Simulation summary

Task: estimate the r²SCAN result for Ni2PtAg3Bi6 [R-3, rhombohedral] (biaxial ε∥ = -1%, (0001) plane) (remark: without LO-TO splitting).
Answer: top zone-centre optical mode 165 cm⁻¹

In experiments on SiO2 (P42/mnm), the highest zone-centre phonon is 966.2 cm⁻¹ (Raman).
Q: What does HSE give for SiO2 [C2] (remark: without LO-TO splitting)?
A: The top zone-centre optical mode is 1235 cm⁻¹.

Q: What does GGA-PBEsol give for Mg6Ir2Rh [P-3m1] (remark: without LO-TO splitting)?
A: The top zone-centre optical mode is 349 cm⁻¹.

Q: What does GGA-PBEsol give for spinel CdRh2O4 (remark: without LO-TO splitting)?
A: The top zone-centre optical mode is 605 cm⁻¹.

Task: estimate the HSE result for MoCr7 [I4/mmm, tetragonal] (biaxial ε∥ = +2%, (001) plane) (remark: without LO-TO splitting).
Answer: top zone-centre optical mode 363 cm⁻¹

Q: What does rVV10 give for Sn3Se4Te2 [P-3m1, trigonal] (+1.6% strain applied along the [11-20] axis) (remark: doubtful: it relaxed to a cell whose proportions differ from the given one's by over 8%; without LO-TO splitting)?
A: The top zone-centre optical mode is 200 cm⁻¹.

Task: estimate the GGA-PBEsol result for Li2CdZnAs2 [R3m, rhombohedral] (remark: without LO-TO splitting).
Answer: top zone-centre optical mode 345 cm⁻¹

Task: estimate the GGA-PBEsol result for SrSnV2O8 [P-3m1] (-4.5% biaxial strain in the (11-20) plane) (remark: without LO-TO splitting).
Answer: top zone-centre optical mode 980 cm⁻¹

Q: What does GGA-PBEsol give for CrCo2Zn [Fm-3m, cubic] (remark: without LO-TO splitting)?
A: The top zone-centre optical mode is 263 cm⁻¹.

Q: What does GGA-PBEsol give for Ca2OPo [P4/nmm, tetragonal] (remark: without LO-TO splitting)?
A: The top zone-centre optical mode is 407 cm⁻¹.

Q: What does r²SCAN give for GeSiCSn [R3m] (remark: without LO-TO splitting)?
A: The top zone-centre optical mode is 721 cm⁻¹.

Q: What does GGA-PBEsol give for CuGaAl [F-43m] (remark: without LO-TO splitting)?
A: The top zone-centre optical mode is 267 cm⁻¹.